r2SCAN+U fit to orders, Monte Carlo predicts that monoclinic cobalt trifluoride (C2/c) has a Néel point from a spin-model fit to magnetic orders of 371 K. Experiment gives CoF3 (rhombohedral) a Néel temperature of 460 K (G-type).
r2SCAN gives monoclinic Fe2Mo3N6 (Cm) a density ρ of 7.06 g cm⁻³, a formation energy ΔEcp relative to the most competing phases of 174 meV atom⁻¹ and an E_coh of 5.24 eV/atom.
r2SCAN predicts that rhombohedral SnBi2 (R3m) has a density ρ of 7.83 g cm⁻³, a formation energy ΔEcp relative to the most competing phases of 38 meV atom⁻¹, an E_coh of 2.57 eV/atom and a D(EF) of 0.10 per eV per atom.
r2SCAN+U gives monoclinic Lu2CoIrO6 (P2_1/c) a largest atomic magnetic moment of 2.51 Bohr magnetons, a spontaneous magnetization of 0.21 T and a ferromagnetic stabilization energy relative to the lowest competing magnetic order of 23 meV per magnetic atom.
PBE predicts that tetragonal Sc2TiVSi2 (P-4m2) has a net magnetization of 0.0 μB per atom.
r2SCAN gives tetragonal Zr5Tl3 (I4/mcm) a net magnetization of 0.3 μB per atom.
DD-r2SCANH predicts that orthorhombic metaboric acid (P2_12_12_1) has a lowest direct band-to-band transition energy minus band gap in DD-r2SCANH of 0.00 eV.
r2SCAN+rVV10 predicts that trigonal calcium antimonide (P-3m1) has a cell volume per atom of 33 Å3/atom.
r2SCAN+rVV10 gives Zr2Ti3CuSb3 (P63/mcm) an E_form of -0.6 eV/atom.
r2SCAN predicts that Li2MnSnS4 (Pc) has a net magnetization of 0.0 μB per atom.
r2SCAN gives LuHgF3 (Pm-3m) an E_form of -3.3 eV/atom.
r2SCAN+rVV10 predicts that hexagonal Na3Sr3GaP4 (P6_3mc) has a cell volume per atom of 25 Å3/atom. In experiments on Na3Sr3GaP4 (P63mc), the volume is 25.49 Å³/atom (diffraction).
HSE06 predicts that KRh2SiP (Pnma) has a calculated VBM–CBM gap of 0.0 eV.
r2SCAN+U gives rhombohedral KMnVO4 (R3c) an E_form of -2.3 eV/atom.
r2SCAN gives BaLaMgRuO6 (Pc) a net magnetization of 0.0 μB per atom.
r2SCAN predicts that orthorhombic strontium tetraborate (Pmn2_1) has a density ρ of 4.01 g cm⁻³, a formation energy ΔEcp relative to the most competing phases of -24 meV atom⁻¹ and an E_coh of 6.69 eV/atom. As measured, it has a density of 4.01 g/cm³ (orthorhombic, single crystal).
r2SCAN gives rhombohedral Zr2Mn3Co3Ir2 (R-3m) an E_form of -0.5 eV/atom.
r2SCAN+U predicts that monoclinic manganese metavanadate (C2/m) has a cell volume per atom of 19 Å3/atom.
HSE06 predicts that trigonal RbBaAlF6 (P3m1) has a calculated VBM–CBM gap of 10.2 eV.
GW (G₀W₀@r2SCAN) predicts that ilmenite-type sodium niobate has a calculated VBM–CBM gap of 6.3 eV. Experimentally, NaNbO3 (Pbcm) has a band gap of 3.4 eV (photoconductivity).
PBE predicts that double perovskite barium manganese tungstate has a largest atomic magnetic moment of 4.08 Bohr magnetons, a spontaneous magnetization of 0.00 T and a ferromagnetic stabilization energy relative to the lowest competing magnetic order of -26 meV per magnetic atom. In experiments on it, the ordered moment is 4.5 μB (for Mn, give or take 0.1, at 2 K, by neutron diffraction, on a powder).
r2SCAN predicts that Cs2FeAuF6 (Fm-3m) has a largest atomic magnetic moment of 3.97 Bohr magnetons, a spontaneous magnetization of 0.00 T and a ferromagnetic stabilization energy relative to the lowest competing magnetic order of -21 meV per magnetic atom.
r2SCAN+rVV10 predicts that rhombohedral cesium nonachlorodithallate(III) (R-3c) has a cell volume per atom of 30 Å3/atom. In the lab, Cs3Tl2Cl9 (R-3c) shows a volume of 30.89 Å³/atom (diffraction).
r2SCAN+U gives rhombohedral LaFeO3 (R-3c) a cell volume per atom of 12 Å3/atom. Experimentally, LaFeO3 (Pnma) has a volume of 12.10 Å³/atom (50 K, diffraction).